Simulation summary

According to M06-SX, AgF6Rb2Tl (Fm-3m, cubic) has a computed Eg^dir of 2.362 eV.
At the DD-RSH-CAM level, F6NNbO2 (C2/m, monoclinic) shows a computed Eg^dir of 10.21 eV.
At the rSCAN level, AlSBr (P21/m) shows a computed Eg^dir of 3.597 eV.
At the HSE06 level, alpha-N4Si3 shows a computed Eg^dir of 6.234 eV. When it is measured, the optical gap is 5.6 eV (powder, diffuse reflectance edge).